Computed values

We ran HSE on Pb$_{3}$ZrHf$_{2}$O$_{9}$ (lead zirconium hafnium oxide) in P4/mmm (in the Ba$_{3}$ZrHf$_{2}$O$_{9}$ lattice) and found that its calculated minimum vertical band gap is 3.494 eV. When NbN in I41md is calculated with r²SCAN, the calculated minimum vertical band gap is 0.842 eV. When antifluorite disodium selenide (uniaxially strained by +1% along [001]) is calculated with HSE06@PBE, the calculated minimum vertical band gap is 2.830 eV. We ran GGA-PBEsol on Ba2ZnMoO6 in Fm-3m (at 16 GPa) and found that its calculated minimum vertical band gap is 2.480 eV. We ran B3PW91 on SSeSn in P2$_{1}$/m (-0.8% biaxial strain parallel to (100)) and found that its calculated minimum vertical band gap is 1.968 eV. When Mg$_{2}$S$_{3}$SeZn$_{2}$ in P3m1 is calculated with HSE06@PBE, the calculated minimum vertical band gap is 2.904 eV. We ran GGA-PBEsol on Cd$_{2}$S$_{4}$SeZn$_{3}$ in R3m (in the Mg$_{2}$Zn$_{3}$S$_{4}$Se lattice) and found that its calculated minimum vertical band gap is 1.393 eV. When low-temperature monoclinic barium bismuth oxide in P2$_{1}$/c is calculated with MS2 (remark: doubtful: the gap is so narrow that the bands may be crossed or inverted), the calculated minimum vertical band gap is 1.128 eV. When CuAu-ordered AlGaN$_{2}$ (-2% biaxial strain parallel to (001)) is calculated with LDA, the calculated minimum vertical band gap is 3.029 eV. When boron nitride (BN) in P$\bar{6}$m2 (+1% biaxial strain parallel to (0001)) is calculated with LDA, the calculated minimum vertical band gap is 4.191 eV. Measurements on BN (hexagonal (layered), P63/mmc) find a smallest direct gap of 6.42 eV (film, 300 K, photocurrent excitation spectroscopy). We ran PBE0 on Al$_{3}$GaO$_{6}$ (aluminum gallium oxide) in R3 and found that its calculated minimum vertical band gap is 7.540 eV. Measurements on Al3GaO6 (alloy, R-3c) find a band gap of 7.88 eV (film, XPS energy-loss onset). We ran vdW-DF2 on BiGe$_{2}$S$_{8}$Sb$_{3}$ in Cm and found that its calculated minimum vertical band gap is 0.302 eV.